DFT results

CHGNet 0.3.0 (machine-learned potential) gives BeP2 (P2_1/c, monoclinic) ((010) biaxial strain, ε∥ = +1%, ε⊥ = 0) a strain energy of 1.663 meV atom⁻¹ and an average in-plane stress (σxx + σyy)/2 (tensile > 0) of 1.621 GPa.
SevenNet-l3i5 (machine-learned potential) predicts that PtNiSi2 (Pm) (+0.8% biaxial strain in the (001) plane) has an atomic volume of 13.8 A^3/atom.
r²SCAN gives SnHgCu2Te4 (C2, monoclinic) a ΔE relative to the I-42m configuration of 3.182 meV atom⁻¹.
PBEsol gives AlRh2Fe (P4/mmm, tetragonal) a magnetization M of 1.05 Bohr magnetons per atom.
r²SCAN gives GaBN2 (P-4m2) a ρ of 5.348 g/cc, an average nearest-neighbour interatomic distance of 1.708 Å, a length of lattice vector a of 2.824 Å, a lattice parameter c of 4.227 Å and an average N-site bond length (4 nearest neighbors) of 1.772 Å.
MN15-L predicts that AuNb3 (Pm-3n, cubic) (under biaxial strain of +3% in the (111) plane) has an average DOS within approximately ±0.2 eV of the Fermi level of 1.322 states/eV per atom.
HSE06+D3 gives C3H3N7O3 (P-1, triclinic) (under biaxial strain of -1.6% in the (100) plane) a computed minimum direct band gap of 4.417 eV, a harmonic mean of the directional hole effective masses of 3.912 m_0, a strain energy of 0.967 meV atom⁻¹ and an average in-plane stress (σxx + σyy)/2 (tensile > 0) of -0.466 GPa.
SevenNet-l3i5 (machine-learned potential) gives RbAsBr4 (C2) a lowest optical-branch frequency at the BZ center (negative for an imaginary mode) of 25.43 1/cm.
r²SCAN predicts that Ga5InAg (P4/mmm, tetragonal) (under biaxial strain of -1.2% in the (110) plane) has an εzz (z normal to the (110) plane) of 1.977 %.
PBEsol gives Ga3Pt4ErSr2 (P-4m2, tetragonal) a ρ of 10.75 g/cc, an average nearest-neighbour interatomic distance of 2.722 Å, a length of lattice vector a of 4.291 Å, a lattice parameter c of 11.18 Å and an average Er-site bond length (8 nearest neighbors) of 2.890 Å.
SevenNet-l3i5 (machine-learned potential) gives Bi2CoO6 (P-31m, trigonal) an elastic stiffness coefficient c44 of 24.81 GPa, a Poisson's ratio νH in the Hill approximation of 0.358, an isotropic aggregate VP of 3.999 km/s, a S-wave velocity of the polycrystalline material of 1.883 km/s and a Debye temperature from elastic wave velocities of 265.8 K.
HSE06 gives CoIr2Zr (P4/mmm, tetragonal) (under biaxial strain of -1.2% in the (100) plane) an average DOS within approximately ±0.2 eV of the Fermi level of 0.461 states/eV per atom, an average vF of 5.989 10⁵ m/s, a strain energy of 6.001 meV atom⁻¹ and an average in-plane stress (σxx + σyy)/2 (tensile > 0) of -5.764 GPa.
revTPSS gives PtNiCuAl (Pmmm) an average DOS within approximately ±0.2 eV of the Fermi level of 0.267 states/eV per atom and an average vF of 4.640 10⁵ m/s.
r²SCAN predicts that Bi2MgO6 (P-31m, trigonal) (remark: doubtful) has a harmonic mean of the directional hole effective masses of 4.057 m_0.
r²SCAN predicts that VTiO4 (P2_12_12_1, orthorhombic) has a largest local magnetic moment (spin contribution) of 0.825 Bohr magnetons.
OFR2 predicts that Mn2LaBaS5 (P4/mmm, tetragonal) has an average DOS within approximately ±0.2 eV of the Fermi level of 0.219 states/eV per atom, an electron spin polarization in an energy window around EF of 43.29 % and a largest local magnetic moment (spin contribution) of 3.882 Bohr magnetons.
PET-OMAD-S (machine-learned potential) predicts that MnP-type NiSi has an atomic volume of 11.8 A^3/atom. In experiments on it, the volume is 12.09 Å³/atom (diffraction).
r²SCAN gives NiMg2Se4 (Imma, orthorhombic) (remark: doubtful) a computed energy band gap of 0.00 eV.
PBEsol predicts that CdAs2 (Pna2_1, orthorhombic) has a heat of formation of -0.02 eV/atom. In experiments on CdAs2 (I4122), the formation enthalpy is -18 kJ/mol.
r²SCAN+rVV10 predicts that Cu6MgGe (P4/mmm) has an average DOS within approximately ±0.2 eV of the Fermi level of 0.309 states/eV per atom.
PBEsol gives W2Nb2C3 (C2/m) (on the lattice of Ta2Nb2C3) an average DOS within approximately ±0.2 eV of the Fermi level of 0.416 states/eV per atom.
HSE06 predicts that Ni2Ag2Sn3 (Amm2) has an average DOS within approximately ±0.2 eV of the Fermi level of 0.403 states/eV per atom.
PBEsol gives Ti6RuRh (I4/mmm) a heat of formation of -0.40 eV/atom.
r²SCAN predicts that Ga2In2YN5 (Immm, orthorhombic) (using the ScIn2Ga2N5 cell parameters) has an average nearest-neighbour interatomic distance of 2.165 Å and an average Y-site bond length (6 nearest neighbors) of 2.326 Å.
PBEsol gives Al6NAs5 (R3, rhombohedral) a me* of 0.12 m_0.
PBEsol predicts that Ga6Al2N5Sb3 (R3m) has an atomic volume of 16.3 A^3/atom.
revTPSS predicts that Mo3SnSe2Te6 (P3m1, trigonal) has an average DOS within approximately ±0.4 eV of the Fermi level of 0.221 states/eV per atom.
PBEsol gives Co3Ir (Imm2, orthorhombic) (under biaxial strain of +0.8% in the (001) plane) a maximum first-shell bond length around cobalt of 2.593 Å and an εzz (z normal to the (001) plane) of -0.562 %.
PBEsol gives In2Ni3AgZr2 (P-4m2, tetragonal) (uniaxial strain ε = +3% along [001]) an atomic volume of 16.1 A^3/atom.
N12 gives AlRu9 (P-6m2, hexagonal) an average DOS within approximately ±0.2 eV of the Fermi level of 0.816 states/eV per atom.
HSE06 predicts that a sheet of Sn2SeTe has an ionization potential (IP) of 4.25 eV.
HSE12 predicts that CsRb3Gd4Te8 (R-3m) has a harmonic mean of the directional hole effective masses of 0.327 m_0, an arithmetic mean of the Voigt and Reuss shear moduli of 17.06 GPa, a Young's modulus E in the Hill approximation of 42.62 GPa, an elastic stiffness coefficient c11 of 53.52 GPa, an elastic stiffness coefficient c12 of 14.69 GPa and an elastic stiffness coefficient c13 of 17.27 GPa.